DFT results

GGA-PBEsol predicts that monoclinic Mg1 S1 Se1 Zn1 (P2/m, #10) has a V/N of 17.9 Å3/atom. DFT-LDA gives CsTcCl6 (R-3m) a V/N of 25.7 Å3/atom. r2SCAN+D3(BJ) predicts that orthorhombic C1 Se2 (Pbcn, #60) has a theoretical energy gap of 2.29 eV. QSGW gives cubic Pb1 Pd1 Ti1 (F$\bar{4}$3m, #216) a theoretical minimum direct band gap of 1.491 eV. HSE06 hybrid DFT gives monoclinic Sn3 Te4 (C2/m, #12) (remark: without LO-TO splitting) a highest-frequency Γ mode without LO–TO splitting of 169 1/cm. GGA-PBEsol predicts that hexagonal P1 Sc1 (P$\bar{6}$m2, #187) has a V/N of 18.9 Å3/atom. Measurements on P1 Sc1 (Fm-3m) find a volume of 18.74 Å³/atom (diffraction). TASK predicts that orthorhombic Pb2 U1 (Cmmm, #65) has a density of states within about 0.2 eV of the Fermi energy of 0.867 states/eV per atom, a DOS spin polarization near E$_{F}$ of 49.77 % and a largest atomic spin magnetic moment of 2.840 Bohr magnetons. SevenNet-0 (machine-learned potential) predicts that trigonal Al1 Ni4 Ti2 Zn1 (P$\bar{3}$m1, #164) (lattice fixed to that of Hf$_{2}$Ni$_{4}$ZnAl) has a c$_{44}$ of 26.07 GPa, a VRH Poisson's ratio of 0.367, an isotropic aggregate V$_{P}$ of 4.998 km/s, a transverse elastic wave velocity in the polycrystal of 2.293 km/s and a θ$_{D}$ from the mean sound velocity of 315.9 K. SCAN+rVV10 predicts that trigonal Cr1 Mo1 N4 V2 (P$\bar{3}$m1, #164) (biaxial ε$_{∥}$ = +1%, (0001) plane) has a V/N of 8.8 Å3/atom. PBEsol+SOC gives rhombohedral Mn1 Ni1 Te1 (R3m, #160) a total magnetic moment per atom of 0.00 μB/atom. AM05 gives tetragonal Ba6 Bi3 Se2 (I4/mmm, #139) a theoretical energy gap of 0.00 eV. WC predicts that rhombohedral ordered Sn$_{0.5}$Si$_{0.125}$Ge$_{0.375}$ (R3m, #160) (remark: doubtful: it includes the strain energy of another functional's geometry) has a heat of formation of 0.10 eV atom⁻¹.